Computed values

We ran PBE+D4 on a 2D form of ordered In0.5Ga0.5Se0.25S0.75 (remark: doubtful) and found that its valence band maximum below the vacuum level is 6.1 eV.
We ran PBEsol on the (0 0 1) surface plane of stishovite (SiO2) (P42/mnm, tetragonal) (6.7 Å slab) and found that its valence band maximum below the vacuum level is 6.9 eV. Measurements on SiO2 (amorphous) find an ionisation energy of 9.4 eV.
When a 2D form of 3R-WS2 (R3m, rhombohedral) (2 ML) is calculated with HSE06@PBE (remark: doubtful), the valence band maximum below the vacuum level is 5.4 eV. In experiments on WS2 (R3m), the ionisation energy is 5.74 eV (film, 1 layer).
We ran r2SCAN on the (10-11) surface plane of β-quartz-type BeF2 (13.3 Å slab) and found that its valence band maximum below the vacuum level is 9.3 eV.
When a 2D form of ScFeCl6 (R3, rhombohedral) (thickness 1 layer) is calculated with LDA, the valence band maximum below the vacuum level is 7.4 eV.
We ran HSE06+D3(BJ) on the (0 0 1) surface plane of rock-salt ScN (4.5 Å slab) and found that its valence band maximum below the vacuum level is 3.9 eV.
When the (1 0 0) surface plane of ZrGeO4 (I-4m2, tetragonal) (3.9 Å slab) is calculated with PBEsol, the valence band maximum below the vacuum level is 7.7 eV.
When the (11-20) surface plane of TlSbPBr (R3m, rhombohedral) (7.9 Å slab) is calculated with PBE, the valence band maximum below the vacuum level is 4.3 eV.
We ran HSE06@PBE on the (1 0 0) surface plane of Li2HfO3 (C2/m, monoclinic) (9.3 Å slab) and found that its valence band maximum below the vacuum level is 7.2 eV.
We ran rSCAN on the (1 0 0) surface plane of ordered Sn0.5Si0.5O2 (P21, monoclinic) (9.3 Å slab) and found that its valence band maximum below the vacuum level is 8.6 eV.
When the (1 0 0) surface plane of IrCoSi2 (P21, monoclinic) (4.6 Å slab) is calculated with PBEsol, the valence band maximum below the vacuum level is 4.9 eV.
We ran PBE on the (10-10) surface plane of ordered Sc0.5Al0.5N (R-3m, rhombohedral) (5.3 Å slab) and found that its valence band maximum below the vacuum level is 4.4 eV.
We ran vdW-DF2 on the (0001) surface plane of A-type La2O3 (6.2 Å slab) and found that its valence band maximum below the vacuum level is 5.9 eV.
We ran PBE on the (110) surface of zinc-blende ZnSe (F-43m) (8.0 Å film) and found that its valence band maximum below the vacuum level is 5.6 eV. In experiments on it, the ionisation energy is 6.82 eV ((110) face).
When a 2D form of ordered Sn0.5Ge0.5Bi2Se4 (Cm, monoclinic) (thickness 1 layer) is calculated with r2SCAN+D3(BJ) (remark: doubtful: the k-points may have missed a band edge, or a crossing of bands), the valence band maximum below the vacuum level is 5.8 eV.
We ran PBE on the (010) surface of orthorhombic MgSiN2 (Pna21) (6.5 Å film) and found that its valence band maximum below the vacuum level is 5.4 eV.
We ran PBEsol on the (1 1 0) surface plane of CSi2 (Imma, orthorhombic) (6.4 Å slab) and found that its valence band maximum below the vacuum level is 5.0 eV.
When the (11-20) surface plane of KBiS2 (R-3m, rhombohedral) (10.4 Å slab) is calculated with r2SCAN, the valence band maximum below the vacuum level is 4.5 eV.
When the (11-20) surface plane of ordered Si0.5Sn0.5 (P3m1, trigonal) (hydrogen-terminated film, 8.5 Å thick) is calculated with PBE, the valence band maximum below the vacuum level is 4.6 eV.
When the (0 1 0) surface plane of CaF2 (Pnma, orthorhombic) (7.3 Å slab) is calculated with vdW-DF-C09, the valence band maximum below the vacuum level is 7.5 eV. In experiments on CaF2 (Fm-3m), the ionisation energy is 11.96 eV (printed as work function, Fermi energy plus half the gap).
We ran PBE+D3(BJ) on a 2D form of epsilon-InSe (P-6m2, hexagonal) (3 ML) and found that its valence band maximum below the vacuum level is 5.5 eV.
When the (11-20) surface of MgCdS2 (P3m1) (6.2 Å film) is calculated with PBE+D3(BJ), the valence band maximum below the vacuum level is 6.2 eV.
When the (0001) surface plane of β-Ge3N4 (P63/m, hexagonal) (7.8 Å slab) is calculated with PBE, the valence band maximum below the vacuum level is 5.9 eV.
We ran optB88-vdW on the (0 1 0) surface plane of CuInSSe (Cc, monoclinic) (8.1 Å slab) and found that its valence band maximum below the vacuum level is 5.2 eV.
We ran PBE on the (100) surface of SrBiO2Br (Cmcm) (8.8 Å film) and found that its valence band maximum below the vacuum level is 5.7 eV.
When the (010) surface of AgAlO2 (Pna21) (10.3 Å film) is calculated with r2SCAN, the valence band maximum below the vacuum level is 6.0 eV.
When a 2D form of ordered GaTe0.5Se0.5 is calculated with revPBE (remark: doubtful), the valence band maximum below the vacuum level is 5.3 eV.
When a 2D form of BiSbSe3 is calculated with PBE, the valence band maximum below the vacuum level is 5.7 eV.
We ran PBE on the (1 0 0) surface plane of TiO2(B) (C2/m, monoclinic) (11.7 Å slab) and found that its valence band maximum below the vacuum level is 7.5 eV. Experimentally, TiO2 (anatase, I41/amd) has an ionisation energy of 7.3 eV (valence band maximum relative to vacuum).
When the (0 1 0) surface plane of RbYCdAs2 (Cmc21, orthorhombic) (15.0 Å slab) is calculated with PBE, the valence band maximum below the vacuum level is 3.4 eV.
When the (11-20) surface of h-MgO (P63/mmc) (8.8 Å film) is calculated with PBE, the valence band maximum below the vacuum level is 5.3 eV. In the lab, MgO (Fm-3m) shows an ionisation energy of 9.1 eV (UPS).
When the (10-10) surface plane of ordered Ge0.75Si0.25 (P63mc, hexagonal) (hydrogen-terminated film, 3.5 Å thick) is calculated with PBE, the valence band maximum below the vacuum level is 4.9 eV.